Calculated properties

Crystal; Symmetry; Case; Method; Remark; Result; experiment
CuInS4Y2; No. 63; -; r2SCAN meta-GGA; without LO-TO splitting; highest zone-center phonon 337 cm⁻¹; -
AgAsSr; No. 189; -; r2SCAN meta-GGA; -; "mean phonon frequency 108 cm-1; Debye temperature of the mean phonon frequency 207 K; widest phonon gap 0 cm-1; zero point energy 20.1 meV/atom; isochoric specific heat at 298 K 0.270 J/(g K)"; AgAsSr (P63/mmc): Debye temperature 220 K (single crystal, calorimetric, low-temperature Cp/T fit with T^3 and T^5 terms)
ordered Ga0.5Al0.5Sb; No. 115; valence-band holes; HSE06 + spin-orbit coupling; -; "highest power factor over relaxation time (with a coefficient of at least 100 microvolt per K, 600 K) 15 ×10¹⁰ W/(m K² s); highest power factor over relaxation time (with a coefficient of at least 100 microvolt per K, 900 K) 33 ×10¹⁰ W/(m K² s)"; -
AlAsCdSe; No. 160; -; r2SCAN meta-GGA; -; "band gap's slope at 300 K -0.48 meV/K; band gap's zero point shift -85 meV; band gap's shift at 300 K -186 meV; band gap's change from 0 to 300 K -101 meV; mean electronic permittivity 7.40"; -